{"compound": "PtSnZn2", "space_group": "#194", "method": "DFT-LDA", "remark": "doubtful: the k-mesh, or the interpolation on it, may be too coarse", "density of states within about 0.2 eV of the Fermi energy [states/eV per atom]": 0.234}
{"compound": "Al2CuNi", "space_group": "#44", "system": "+1% (001) biaxial strain", "method": "DFT (PBEsol)", "density of states within about 0.2 eV of the Fermi energy [states/eV per atom]": 0.386, "Fermi velocity averaged over the Fermi surface [10⁵ m/s]": 6.657, "strain-induced change in total energy [meV atom⁻¹]": 1.930, "average in-plane normal stress (+ tensile, − compressive) [GPa]": 2.477}
{"compound": "CGe2Mn2Zr2", "space_group": "#139", "method": "DFT (PBEsol)", "density of states within about 0.2 eV of the Fermi energy [states/eV per atom]": 0.638, "electron spin polarization in an energy window around EF [%]": -12.73, "max. atomic spin moment ms [μB]": 1.019, "magnetocrystalline anisotropy energy (positive for an easy axis) [meV atom⁻¹]": 0.032, "magnetocrystalline anisotropy constant K (K > 0 for an easy axis) [MJ/m³]": 0.369, "element-resolved orbital moment for the most magnetic element [μB]": 0.014}
{"compound": "Au3Pt2", "space_group": "#166", "method": "WC", "density of states within about 0.2 eV of the Fermi energy [states/eV per atom]": 0.467}
{"compound": "NiPdPt2Si4", "space_group": "#6", "method": "DFT-LDA", "density of states within about 0.2 eV of the Fermi energy [states/eV per atom]": 0.276}
{"compound": "As2MoTi", "space_group": "#26", "method": "WC", "density of states within about 0.2 eV of the Fermi energy [states/eV per atom]": 0.433}
{"compound": "Se5TeZr3", "space_group": "#146", "system": "-4.5% (0001) biaxial strain", "method": "r²SCAN+D3(BJ)", "density of states within about 0.2 eV of the Fermi energy [states/eV per atom]": 0.112, "strain-induced change in total energy [meV atom⁻¹]": 46.74, "average in-plane normal stress (+ tensile, − compressive) [GPa]": -6.450}
{"compound": "AgNi3SbSn2", "space_group": "#8", "system": "+1.5% (100) biaxial strain", "method": "optB86b-vdW", "density of states within about 0.2 eV of the Fermi energy [states/eV per atom]": 0.470}
{"compound": "D019 Fe3Ga", "system": "↑↑ spin arrangement", "method": "WC", "density of states within about 0.2 eV of the Fermi energy [states/eV per atom]": 0.827, "electron spin polarization in an energy window around EF [%]": 18.09, "max. atomic spin moment ms [μB]": 2.107, "measured": "Fe3Ga (Fm-3m): ordered moment = 1.7 μB (for Fe)"}
{"compound": "BaMgCu5P2", "space_group": "P4/mmm", "method": "optPBE-vdW", "remark": "doubtful", "density of states within about 0.2 eV of the Fermi energy [states/eV per atom]": 0.241}
{"compound": "LaO6Rh2", "space_group": "#162", "method": "DFT (PBEsol)", "density of states within about 0.2 eV of the Fermi energy [states/eV per atom]": 0.577, "electron spin polarization in an energy window around EF [%]": -6.08, "max. atomic spin moment ms [μB]": 0.713}
{"compound": "AlGa2LuNi4", "space_group": "#166", "system": "+1% (10-10) biaxial strain", "method": "WC", "density of states within about 0.2 eV of the Fermi energy [states/eV per atom]": 0.477}
{"compound": "AgCu2Cl4", "space_group": "P-42m", "method": "WC", "remark": "doubtful: the average over energy may be far from the value at the Fermi level itself, and can even change the other way", "density of states within about 0.2 eV of the Fermi energy [states/eV per atom]": 1.101}
{"compound": "AsSb", "space_group": "C2/m", "method": "HSE12s", "density of states within about 0.2 eV of the Fermi energy [states/eV per atom]": 0.050}
{"compound": "hcp Cu", "space_group": "P63/mmc", "method": "BLYP", "density of states within about 0.2 eV of the Fermi energy [states/eV per atom]": 0.323, "Fermi velocity averaged over the Fermi surface [10⁵ m/s]": 10.40}
{"compound": "Ag2Co4MoTi", "space_group": "#115", "method": "OFR2", "density of states within about 0.2 eV of the Fermi energy [states/eV per atom]": 0.576}
{"compound": "ordered Ta0.5Nb0.5N", "space_group": "#164", "system": "+0.75% (11-20) biaxial strain", "method": "r2SCAN meta-GGA", "density of states within about 0.2 eV of the Fermi energy [states/eV per atom]": 0.249, "strain-induced change in total energy [meV atom⁻¹]": 2.206, "average in-plane normal stress (+ tensile, − compressive) [GPa]": 4.667}
{"compound": "Ru8W", "space_group": "#139", "system": "+3% shear, axes [001] and [110]", "method": "r²SCAN+D3(BJ)+SOC", "density of states within about 0.2 eV of the Fermi energy [states/eV per atom]": 1.046}
{"compound": "AlNi6Zr", "space_group": "#123", "system": "keeping the ZrCoNi6 lattice", "method": "HISS", "density of states within about 0.2 eV of the Fermi energy [states/eV per atom]": 0.277}
{"compound": "HgPbSe2", "space_group": "#123", "system": "keeping the PbHgTe2 lattice", "method": "BEEF-vdW", "density of states within about 0.2 eV of the Fermi energy [states/eV per atom]": 0.604}
{"compound": "GeMn3", "space_group": "#223", "system": "keeping the Mo3Ge lattice", "method": "DFT (PBEsol)", "density of states within about 0.2 eV of the Fermi energy [states/eV per atom]": 1.287, "electron spin polarization in an energy window around EF [%]": -23.63, "elastic constant C11 [GPa]": 21.70, "elastic constant C12 [GPa]": -85.58, "elastic constant C44 [GPa]": 30.77, "max. atomic spin moment ms [μB]": 3.180, "measured": "unstrained GeMn3 (hexagonal, breathing kagome, P63/mmc): ordered moment = 2.2 μB (for Mn, 10 K, polarized neutron diffraction)"}
{"compound": "FePd5", "space_group": "#123", "method": "rMS-RPBEl", "density of states within about 0.2 eV of the Fermi energy [states/eV per atom]": 1.095, "electron spin polarization in an energy window around EF [%]": -34.06, "max. atomic spin moment ms [μB]": 3.199}
{"compound": "Co2B (dicobalt boride)", "space_group": "#140", "system": "at a pressure of 7.5 GPa", "method": "AM05", "density of states within about 0.2 eV of the Fermi energy [states/eV per atom]": 1.051, "electron spin polarization in an energy window around EF [%]": -50.41, "max. atomic spin moment ms [μB]": 0.923, "measured": "Co2B (I4/mcm) at ambient pressure: ordered moment = 0.81 μB (single crystal, for Co, magnetometry)"}
{"compound": "Cu4In2Sn", "space_group": "#166", "system": "keeping the Au4In2Sn lattice", "method": "vdW-DF-cx", "remark": "doubtful", "density of states within about 0.2 eV of the Fermi energy [states/eV per atom]": 0.373}
{"compound": "Hf2FeCo6", "space_group": "C2/m", "system": "+3% biaxial strain in the (010) plane", "method": "mBEEF", "density of states within about 0.2 eV of the Fermi energy [states/eV per atom]": 0.732, "electron spin polarization in an energy window around EF [%]": -33.54, "max. atomic spin moment ms [μB]": 2.431}
{"compound": "CHf4N3", "space_group": "#65", "system": "keeping the Ti4CN3 lattice", "method": "HSE06 hybrid DFT", "density of states within about 0.2 eV of the Fermi energy [states/eV per atom]": 0.186}
{"compound": "Cu3Mo4", "space_group": "#69", "system": "keeping the Mo4Ag3 lattice", "method": "BEEF-vdW", "density of states within about 0.2 eV of the Fermi energy [states/eV per atom]": 0.822}
{"compound": "CoPd4Sn5", "space_group": "#123", "method": "HSE06 hybrid DFT", "density of states within about 0.2 eV of the Fermi energy [states/eV per atom]": 0.326}
{"compound": "BaMoSe3", "space_group": "#221", "method": "r²SCAN+SOC", "density of states within about 0.2 eV of the Fermi energy [states/eV per atom]": 0.655}
{"compound": "Nb2VNi", "space_group": "Ama2", "system": "+1.6% uniaxial strain along [010]", "method": "r²SCAN+SOC", "density of states within about 0.2 eV of the Fermi energy [states/eV per atom]": 1.289}
{"compound": "ordered Cu4Sn0.5Ge0.5", "space_group": "#89", "system": "+1% [110] uniaxial strain, lateral dimensions fixed", "method": "HSE06 hybrid DFT", "density of states within about 0.2 eV of the Fermi energy [states/eV per atom]": 0.174, "strain-induced change in total energy [meV atom⁻¹]": 0.720, "uniaxial stress (+ tensile, − compressive) [GPa]": 1.548}
{"compound": "Co2Si (dicobalt silicide)", "space_group": "#189", "method": "optB86b-vdW+SOC", "density of states within about 0.2 eV of the Fermi energy [states/eV per atom]": 1.360, "max. atomic spin moment ms [μB]": 0.764, "largest single-atom μ_orb (magnitude) [μB]": 0.047}